GdCd2 (P6/mmm): theory against experiment

Lattice constant c. Experiment gives 3.466 Å (powder X-ray diffraction). Calculations give 3.373 Å with PBEsol.

Lattice constant a. Measurements give 4.941 Å (powder X-ray diffraction). Calculations give 4.919 Å with PBEsol.